First-principles data

When TiNbSn$_{2}$ (P6/mmm) is calculated with r2SCAN (remark: the magnetic order is undecided), the maximum local magnetic moment is 0.77 Bohr magnetons, the saturation magnetisation μ_0M_s is 0.12 T, the absolute value of the spin polarization at E$_{F}$ is 11 % and the lowest energy among non-FM spin configurations, referenced to FM is 0.0 meV per magnetic atom.

We ran r²SCAN+U on BaCu$_{2}$O$_{3}$ (Fddd) and found that its maximum local magnetic moment is 0.61 Bohr magnetons, its saturation magnetisation μ_0M_s is 0.00 T and its lowest energy among non-FM spin configurations, referenced to FM is -34.6 meV per magnetic atom.

We ran r²SCAN+U on Fe$_{2}$Ti$_{8}$O$_{19}$ (Amm2) and found that its maximum local magnetic moment is 4.00 Bohr magnetons, its saturation magnetisation μ_0M_s is 0.00 T and its lowest energy among non-FM spin configurations, referenced to FM is -159 meV per magnetic atom.

When IrV$_{2}$O$_{5}$ (P4/mmm) is calculated with r²SCAN+U, the maximum local magnetic moment is 0.90 Bohr magnetons, the saturation magnetisation μ_0M_s is 0.00 T, the absolute value of the spin polarization at E$_{F}$ is 0.00 % and the lowest energy among non-FM spin configurations, referenced to FM is -134 meV per magnetic atom.

We ran r²SCAN+U on CuMg$_{3}$Ni$_{2}$O$_{6}$ (Cm) and found that its maximum local magnetic moment is 1.69 Bohr magnetons, its saturation magnetisation μ_0M_s is 0.00 T and its lowest energy among non-FM spin configurations, referenced to FM is -44 meV per magnetic atom.

When Mn3O5Y (P3m1) is calculated with r2SCAN, the maximum local magnetic moment is 3.93 Bohr magnetons and the saturation magnetisation μ_0M_s is 0.00 T.

When Hf6Nb2Mn11 (P-6m2) is calculated with r2SCAN, the maximum local magnetic moment is 3.13 Bohr magnetons, the saturation magnetisation μ_0M_s is 0.00 T and the absolute value of the spin polarization at E$_{F}$ is 0.00 %.

When Mn$_{2}$Si$_{3}$O$_{8}$ (P-4) is calculated with r2SCAN, the maximum local magnetic moment is 3.96 Bohr magnetons, the saturation magnetisation μ_0M_s is 0.00 T and the lowest energy among non-FM spin configurations, referenced to FM is -217 meV per magnetic atom.

When SnV7(BO3)8 (R-3) is calculated with r²SCAN+U, the maximum local magnetic moment is 1.77 Bohr magnetons, the saturation magnetisation μ_0M_s is 0.48 T, the absolute value of the spin polarization at E$_{F}$ is 100 % and the lowest energy among non-FM spin configurations, referenced to FM is 6 meV per magnetic atom.

We ran r²SCAN+U on Mg$_{12}$Cd$_{2}$Zn$_{4}$Ni$_{3}$O$_{21}$ (Cm) and found that its maximum local magnetic moment is 1.69 Bohr magnetons, its saturation magnetisation μ_0M_s is 0.00 T and its lowest energy among non-FM spin configurations, referenced to FM is -28 meV per magnetic atom.

When BaNiC (I4/mmm) is calculated with r2SCAN (remark: the magnetic order is undecided), the maximum local magnetic moment is 0.07 Bohr magnetons, the saturation magnetisation μ_0M_s is 0.02 T, the absolute value of the spin polarization at E$_{F}$ is 31 % and the lowest energy among non-FM spin configurations, referenced to FM is 1 meV per magnetic atom.

We ran r²SCAN+rVV10 on LaMg$_{2}$MnGaP$_{4}$ (P2$_{1}$/m) and found that its maximum local magnetic moment is 4.04 Bohr magnetons, its saturation magnetisation μ_0M_s is 0.00 T and its lowest energy among non-FM spin configurations, referenced to FM is -86 meV per magnetic atom.

When LiFeP2O7 (P-1) is calculated with r²SCAN+U, the maximum local magnetic moment is 4.01 Bohr magnetons, the saturation magnetisation μ_0M_s is 0.00 T and the lowest energy among non-FM spin configurations, referenced to FM is -45 meV per magnetic atom. Experimentally, LiFeP2O7 (P21) has an ordered moment of 4.6 μB (for Fe, at 1.5 K).

We ran r2SCAN on Mo3CrC3 (Pmmn) and found that its maximum local magnetic moment is 1.72 Bohr magnetons, its saturation magnetisation μ_0M_s is 0.00 T, its absolute value of the spin polarization at E$_{F}$ is 0.00 % and its lowest energy among non-FM spin configurations, referenced to FM is -88 meV per magnetic atom.

When RbCuCoF$_{6}$ (P1) is calculated with r²SCAN+U, the maximum local magnetic moment is 3.06 Bohr magnetons, the saturation magnetisation μ_0M_s is 0.00 T and the lowest energy among non-FM spin configurations, referenced to FM is -32 meV per magnetic atom.

When Mg$_{7}$FeV$_{6}$O$_{14}$ (P-1) is calculated with r²SCAN+U, the maximum local magnetic moment is 3.43 Bohr magnetons, the saturation magnetisation μ_0M_s is 0.00 T and the lowest energy among non-FM spin configurations, referenced to FM is -217 meV per magnetic atom.

When Mn$_{3}$InAl$_{5}$ (P4/nmm) is calculated with r2SCAN (remark: the magnetic order is undecided), the maximum local magnetic moment is 3.37 Bohr magnetons, the saturation magnetisation μ_0M_s is 0.01 T, the absolute value of the spin polarization at E$_{F}$ is 8 % and the lowest energy among non-FM spin configurations, referenced to FM is -30 meV per magnetic atom.

When CuIrO$_{3}$ (P-1) is calculated with r2SCAN, the maximum local magnetic moment is 0.48 Bohr magnetons, the saturation magnetisation μ_0M_s is 0.00 T, the absolute value of the spin polarization at E$_{F}$ is 0.00 % and the lowest energy among non-FM spin configurations, referenced to FM is -33 meV per magnetic atom.

When CaV$_{4}$CoInSi (I4/mmm) is calculated with r2SCAN (remark: the magnetic order is undecided), the maximum local magnetic moment is 0.39 Bohr magnetons, the saturation magnetisation μ_0M_s is 0.01 T, the absolute value of the spin polarization at E$_{F}$ is 6 % and the lowest energy among non-FM spin configurations, referenced to FM is 0.0 meV per magnetic atom.

We ran BEEF-vdW on MnPtO$_{4}$ (I4$_{1}$md) and found that its maximum local magnetic moment is 2.34 Bohr magnetons, its saturation magnetisation μ_0M_s is 0.00 T, its absolute value of the spin polarization at E$_{F}$ is 0.00 % and its lowest energy among non-FM spin configurations, referenced to FM is -24 meV per magnetic atom.

When Lu$_{2}$VO$_{5}$ (P2$_{1}$2$_{1}$2$_{1}$) is calculated with r²SCAN+U (remark: the magnetic order is undecided), the maximum local magnetic moment is 0.76 Bohr magnetons, the saturation magnetisation μ_0M_s is 0.12 T and the lowest energy among non-FM spin configurations, referenced to FM is 0.0 meV per magnetic atom.

We ran r²SCAN+rVV10 on LaGeNbSe$_{5}$ (P1) and found that its maximum local magnetic moment is 0.32 Bohr magnetons, its saturation magnetisation μ_0M_s is 0.00 T, its absolute value of the spin polarization at E$_{F}$ is 0.00 % and its lowest energy among non-FM spin configurations, referenced to FM is -11 meV per magnetic atom.

We ran r2SCAN on Ca$_{2}$Gd$_{2}$O$_{5}$ (C2/m) (remark: the magnetic order is undecided) and found that its maximum local magnetic moment is 6.84 Bohr magnetons, its saturation magnetisation μ_0M_s is 0.00 T and its lowest energy among non-FM spin configurations, referenced to FM is -3 meV per magnetic atom.

When K$_{4}$Fe$_{3}$GaO$_{8}$ (P2$_{1}$/c) is calculated with r²SCAN+U (remark: the magnetic order is undecided), the maximum local magnetic moment is 3.73 Bohr magnetons, the saturation magnetisation μ_0M_s is 0.00 T and the lowest energy among non-FM spin configurations, referenced to FM is -147 meV per magnetic atom.